BiSbSeTe2 in R3m; optB88-vdW; calculated energy band gap 0.16 eV
ordered SrAl₀.₇₅Ga₀.₂₅Ge in P6̄m2, no. 187; r2SCAN; calculated energy band gap 0.00 eV
ordered Ga₀.₈₇₅Al₀.₁₂₅Sb₀.₃₇₅As₀.₆₂₅ in Pm, no. 6; HSE06@PBE; calculated energy band gap 0.81 eV
rhombohedral antimony in R3̄m, no. 166, (0001) face, 14.7 Å thick film; PBE+D3(BJ); calculated energy band gap 0.00 eV [observed: bulk Sb (amorphous): band gap = 0.1 eV]
hexagonal lanthanum oxysulfide in P3̄m1, no. 164, (101̄1) face, 6.2 Å thick film; PBE0@PBE; calculated energy band gap 5.11 eV
wurtzite cadmium(II) sulfide, (112̄0) face, 8.4 Å thick film; PBE+D4; calculated energy band gap 1.85 eV [observed: bulk CdS (P63mc): band gap = 2.4 eV (bulk)]
W3S4Se2 in Cm, sheet, 1 layer; PBE; calculated energy band gap 1.79 eV
GaAlAs2 in Cm, (010) surface, 10.1 Å film; PBE; calculated energy band gap 0.75 eV
Ga₃AsN₂ in Cmc2₁, no. 36; HSE06+D4; calculated energy band gap 2.36 eV
GaS (gallium(II) sulfide) in R3̄m, no. 166, two-dimensional (2D) nanosheet, 2-layer-thick film; LDA; calculated energy band gap 1.77 eV [observed: GaS (3-layer polytype, R-3m): band gap = 2.55 eV (film, room-temperature photoluminescence)]
InGaAlAs₃ in P3m1, no. 156, (112̄0) face, 8.2 Å thick film; HSE06@PBE; calculated energy band gap 1.71 eV
Cd2As2O7, (110) film, about 11 Å thick, with Se for the outermost O; PBE0@PBE; calculated energy band gap 3.56 eV